DFT results

- CsAsF6 (R-3): PET-MAD-S 1.6 (machine-learned potential) V/N 16.8 Å³/atom
- CdMgTe₂ (Cm): HSE06@PBE computed energy band gap 2.10 eV
- Sn2S3Se (R-3m): r²SCAN+D3(BJ) computed widest DOS gap near the Fermi level EF 1.037 eV, computed E_LUMO − E_HOMO 1.037 eV
- Ni2CuSn (Ama2), (100) surface, 4.2 Å film: GGA-PBEsol (remark: doubtful) average DOS within approximately ±0.2 eV of the Fermi level 0.627 states/eV per atom
- tetragonal tungsten silicide (I4/mmm), neutral antisite W on the Si sublattice, in-plane strain: -1.2% biaxial, plane: (001), cell size: 27 atoms, μ_W at the W-rich limit: PET-OMAD-S (machine-learned potential) formation enthalpy 2.56 eV
- As₂PdPtSr (P4/nmm), (1 1 0) facet, d_slab = 6.6 Å: GGA-PBE (remark: doubtful: it includes the strain energy of another functional's geometry) surface energy σ 0.73 J/m^2
- ZnSiPAs, (11-20) film, about 8 Å thick (on the ordered crystal's own axes), with Bi for the outermost As: GGA-PBE mean nearest-neighbor separation 2.375 Å, vertical distance between the top and bottom atoms 6.818 Å, substituent–host NN distance in the slab 2.616 Å
- SiSn (Ama2), neutral Sn vacancy (next to 2 Si and 2 Sn), 48-atom cell: r²SCAN average outward breathing displacement of the defect's nearest neighbours -0.015 Å, maximum change in position of a host atom 1.256 Å
- Bi₂SSeTe (R3m), freestanding sheet, 1-layer-thick film: HSE06@PBE computed energy band gap 1.53 eV
- TiNbGe4 (F222): WC average DOS within approximately ±0.4 eV of the Fermi level 0.347 states/eV per atom
- Ag₃Zn (Pm3̄m), (1 1 1) facet, d_slab = 4.6 Å: GGA-PBEsol mean nearest-neighbor separation 2.779 Å, distance between the top and bottom atomic planes of the slab 2.358 Å, minimum interatomic distance 2.779 Å
- AsCuSiZr (P4/nmm), neutral antisite Zr on the Si sublattice, 32-site supercell, all Δμ = 0 relative to the elemental phases: GGA-PBEsol formation enthalpy 2.92 eV
- Hg₂SeTe₂Zn (Imm2), (1 0 0) facet, d_slab = 4.4 Å: GGA-PBEsol E_vac − E_CBM 3.83 eV
- ScGaN2 (P3m1), (11-20) surface, 6.8 Å film: PET-OMat-S (machine-learned potential) surface energy σ 1.31 J/m^2
- Hf4Se4Te3S (P3m1), sheet, 1 layer: DFT-LDA (remark: doubtful: it includes the strain energy of another functional's geometry) enthalpy of formation -1.11 eV/atom
- Ni₃Sn (P6₃/mmc): PET-OMat-S (machine-learned potential) V/N 12.9 Å³/atom; vs lab value: volume 12.89 Å³/atom (diffraction)
- AgLi₂Sn₂ (I4₁/amd), (0 0 1) facet, d_slab = 5.0 Å: GGA-PBEsol surface energy σ 0.95 J/m^2
- O₄SiSn (Pc), (0 1 0) facet, d_slab = 16.0 Å: r²SCAN (remark: doubtful: it includes the strain energy of another functional's geometry) surface energy σ 0.82 J/m^2
- Cd₄Hg₂S₅Se (P3m1): GGA-PBEsol Debye characteristic temperature from elastic data 191.3 K
- RbKH2In2B2P4O18 (P1): SevenNet-l3i5 (machine-learned potential) Voigt–Reuss–Hill shear modulus 28.37 GPa, VRH-averaged elastic modulus E 72.16 GPa, highest zone-center phonon frequency of the computed cell 3469 cm⁻¹, ΔH_mix relative to KHInBP₂O₉ (P1̄) and RbHInBP₂O₉ (P1̄) 0.480 meV atom⁻¹, Voigt-Reuss-Hill Poisson ratio ν_VRH 0.272, polycrystalline P-wave velocity 5.152 km/s
- AlAs₃GaIn₃P₂ (Cm): GGA-PBEsol computed energy band gap 0.37 eV
- NiV2O6 (C2/m), sheet, 1 layer: rev-vdW-DF2 IP 6.54 eV
- Al₂AsO₈P (P222): HSE06@PBE computed widest DOS gap near the Fermi level EF 5.370 eV, computed E_LUMO − E_HOMO 5.370 eV
- ditantalum carbide (Fd3̄m), (0 0 1) facet, d_slab = 8.8 Å: GGA-PBE computed energy band gap 0.00 eV; vs lab value: bulk Ta2C (hexagonal): band gap 0 eV (metallic, no gap)
- Li4NCl (R-3m), (11-20) surface, 7.2 Å film: PET-MAD-S 1.6 (machine-learned potential) surface energy σ 0.57 J/m^2
- CdMgS₂ (P3m1), (112̄0) facet, d_slab = 6.0 Å: r²SCAN+D4 E_vac − E_CBM 3.37 eV
- CuLi₂S₄V (P4̄2m): PET-OMAD-S (machine-learned potential) bulk modulus 18 GPa
- 3R-niobium(IV) selenide (R3m), freestanding sheet, 3-layer stack: optB86b-vdW average DOS within approximately ±0.2 eV of the Fermi level 0.871 states/eV per atom
- As₄CZr₄ (I4/mmm), (1 0 0) facet, d_slab = 4.6 Å: GGA-PBE E_vac − E_CBM 3.79 eV
- Al₂Ti (Fm3̄m): SCAN (remark: doubtful: it includes the strain energy of another functional's geometry) enthalpy of formation 0.26 eV/atom
- Al₅Co₂ (P6₃/mmc), neutral native Co interstitial, 28-atom supercell: r²SCAN maximum change in position of a host atom 0.128 Å
- Al₄As₅Ga (Cm): optB88-vdW computed minimum vertical band gap 1.696 eV